Computed values

Within GGA-PBEsol, the hafnium zirconium titanium silicide HfZrTi6Si8 [Cmmm, orthorhombic] is found to have a density of 5.442 g/cm³, a mean distance to the nearest neighbour of 2.629 Å, a lattice constant a of 7.355 Å, a lattice constant b of 8.484 Å, a lattice constant c of 7.644 Å and a mean distance from Hf to its 12 nearest neighbours of 2.793 Å.
Within GGA-PBEsol, the tin titanium oxide SnTi3O8 [P3m1, trigonal] is found to have a density of 2.130 g/cm³, a mean distance to the nearest neighbour of 1.808 Å, a lattice constant a of 5.992 Å, a lattice constant c of 9.785 Å and a mean distance from Ti to its 4 nearest neighbours of 1.806 Å.
Within GGA-PBEsol, CoNiTiSnO6 [R3, rhombohedral] is found to have a density of 6.012 g/cm³, a mean distance to the nearest neighbour of 1.964 Å, a lattice constant a of 5.144 Å, a lattice constant c of 13.75 Å, a mean distance from Ni to its 6 nearest neighbours of 2.062 Å and a mean distance from Co to its 6 nearest neighbours of 2.071 Å.
CsKNaScF6 [Pmmm, orthorhombic] was studied in GGA-PBE, where its density equals 3.407 g/cm³, its mean distance to the nearest neighbour equals 2.259 Å, its lattice constant a equals 4.309 Å, its lattice constant b equals 6.169 Å, its lattice constant c equals 6.489 Å and its mean distance from K to its 12 nearest neighbours equals 3.087 Å.
In2Ga2Te3S [R3m, rhombohedral] was studied in PBE+D3(BJ), where its density equals 5.407 g/cm³, its mean distance to the nearest neighbour equals 2.652 Å, its lattice constant a equals 4.133 Å, its lattice constant c equals 48.84 Å, its mean distance from S to its 3 nearest neighbours equals 2.517 Å and its mean distance from Te to its 3 nearest neighbours equals 2.773 Å.
Within r²SCAN, SnSi3Ge4 [P-43m, cubic] is found to have a density of 4.460 g/cm³, a mean distance to the nearest neighbour of 2.445 Å, a lattice constant a of 5.685 Å, a mean distance from Si to its 4 nearest neighbours of 2.427 Å and a mean distance from Sn to its 4 nearest neighbours of 2.574 Å.
Within GGA-PBEsol, the yttrium cobalt boride YCo4B [P6/mmm, hexagonal] is found to have a density of 7.849 g/cm³, a mean distance to the nearest neighbour of 2.225 Å, a lattice constant a of 4.926 Å, a lattice constant c of 6.754 Å and a mean distance from Co to its 2 nearest neighbours of 2.120 Å. In experiments on it, a = 5.026 Å (CeCo4B type, 298 K).
Within GGA-PBEsol, Cu3Ru intermetallic [Pm-3m, cubic] is found to have a density of 10.08 g/cm³, a mean distance to the nearest neighbour of 2.571 Å, a lattice constant a of 3.635 Å, a mean distance from Cu to its 12 nearest neighbours of 2.571 Å and a mean distance from Ru to its 12 nearest neighbours of 2.571 Å.
Within LDA, In4Ga2Al2Sb3As5 [Pm, monoclinic] is found to have a density of 5.333 g/cm³, a mean distance to the nearest neighbour of 2.541 Å, a lattice constant a of 7.362 Å, a lattice constant b of 4.240 Å, a lattice constant c of 14.10 Å and a β of the conventional cell of 99.97 °.
TaAsO5 [C2/c, monoclinic] was studied in r²SCAN, where its density equals 5.852 g/cm³, its mean distance to the nearest neighbour equals 1.754 Å, its lattice constant a equals 7.715 Å, its lattice constant b equals 7.547 Å, its lattice constant c equals 7.522 Å and its β of the conventional cell equals 119.5 °.
Within GGA-PBE, Mg5AlZn2 intermetallic [Amm2, orthorhombic] is found to have a density of 2.973 g/cm³, a mean distance to the nearest neighbour of 2.959 Å, a lattice constant a of 4.821 Å, a lattice constant b of 6.284 Å, a lattice constant c of 10.30 Å and a mean distance from Al to its 12 nearest neighbours of 3.022 Å.
Within GGA-PBEsol, the scandium gallium aluminum nitride Sc4Ga3AlN8 [Cm, monoclinic] is found to have a density of 5.384 g/cm³, a mean distance to the nearest neighbour of 2.145 Å, a lattice constant a of 19.94 Å, a lattice constant b of 3.077 Å, a lattice constant c of 5.329 Å and a β of the conventional cell of 95.11 °.
AgLiH4N2 [Fdd2] was studied in GGA-PBEsol, where its density equals 2.461 g/cm³, its mean distance to the nearest neighbour equals 1.269 Å, its lattice constant a equals 7.830 Å, its lattice constant b equals 8.589 Å, its lattice constant c equals 11.79 Å and its mean distance from Ag to its 15 nearest neighbours equals 2.793 Å.
Within GGA-PBE, the lutetium tantalum oxide Lu3TaO7 [Cmcm, orthorhombic] is found to have a density of 9.783 g/cm³, a mean distance to the nearest neighbour of 2.071 Å, a lattice constant a of 10.38 Å, a lattice constant b of 7.248 Å, a lattice constant c of 7.378 Å and a mean distance from Ta to its 6 nearest neighbours of 1.974 Å.
Within GGA-PBEsol, Sb2SeSI2 [Pmn21, orthorhombic] is found to have a density of 5.138 g/cm³, a mean distance to the nearest neighbour of 2.762 Å, a lattice constant a of 4.075 Å, a lattice constant b of 10.20 Å, a lattice constant c of 9.459 Å and a mean distance from S to its 3 nearest neighbours of 2.628 Å.
Sb2AsPO8 [Pm, monoclinic] was studied in PBE+D3(BJ), where its density equals 4.626 g/cm³, its mean distance to the nearest neighbour equals 1.699 Å, its lattice constant a equals 4.753 Å, its lattice constant b equals 6.960 Å, its lattice constant c equals 5.207 Å and its β of the conventional cell equals 95.75 °.
the scandium gallium aluminum oxide ScGaAl2O6 [R3, rhombohedral] was studied in LDA, where its density equals 4.702 g/cm³, its mean distance to the nearest neighbour equals 1.887 Å, its lattice constant a equals 4.918 Å, its lattice constant c equals 13.38 Å, its mean distance from Ga to its 6 nearest neighbours equals 2.009 Å and its mean distance from Sc to its 6 nearest neighbours equals 2.091 Å.
MnP-type PtGe was studied in GGA-PBEsol, where its density equals 13.75 g/cm³, its mean distance to the nearest neighbour equals 2.485 Å, its lattice constant a equals 5.739 Å, its lattice constant b equals 3.714 Å, its lattice constant c equals 6.068 Å and its mean distance from Ge to its 8 nearest neighbours equals 2.691 Å. In the lab, it shows a = 5.75, b = 3.72, c = 6.11 Å (powder, X-ray diffraction, on the paper's own axes).
Within LDA, Ca4SiIBr3 [P-43m, cubic] is found to have a density of 2.918 g/cm³, a mean distance to the nearest neighbour of 2.908 Å, a lattice constant a of 6.810 Å, a mean distance from Br to its 4 nearest neighbours of 2.993 Å and a mean distance from I to its 4 nearest neighbours of 3.073 Å.
Within GGA-PBEsol, the manganese iron cobalt phosphide MnFeCo2P2 [Pmn21, orthorhombic] is found to have a density of 7.547 g/cm³, a mean distance to the nearest neighbour of 2.194 Å, a lattice constant a of 3.436 Å, a lattice constant b of 5.711 Å, a lattice constant c of 6.516 Å and a mean distance from Mn to its 13 nearest neighbours of 2.582 Å.
Within GGA-PBE, tetragonal Na3SbS4 [P-421c] is found to have a density of 2.760 g/cm³, a mean distance to the nearest neighbour of 2.588 Å, a lattice constant a of 7.213 Å, a lattice constant c of 7.375 Å and a mean distance from Sb to its 4 nearest neighbours of 2.365 Å. When it is measured, a = 7.167, c = 7.299 Å (298 K, powder XRD).
InGa2Al3N6 [Cm] was studied in GGA-PBEsol, where its density equals 5.033 g/cm³, its mean distance to the nearest neighbour equals 1.916 Å, its lattice constant a equals 16.61 Å, its lattice constant b equals 3.192 Å, its lattice constant c equals 5.532 Å and its β of the conventional cell equals 109.4 °.
Within LDA, the lanthanum yttrium aluminum oxide LaYAl2O6 [R32, rhombohedral] is found to have a density of 6.144 g/cm³, a mean distance to the nearest neighbour of 1.968 Å, a lattice constant a of 5.268 Å, a lattice constant c of 12.74 Å, a mean distance from La to its 12 nearest neighbours of 2.636 Å and a mean distance from Y to its 12 nearest neighbours of 2.629 Å.
Within GGA-PBEsol, zinc-blende SnSi is found to have a density of 4.519 g/cm³, a mean distance to the nearest neighbour of 2.597 Å, a mean distance from Si to its 4 nearest neighbours of 2.597 Å and a mean distance from Sn to its 4 nearest neighbours of 2.597 Å.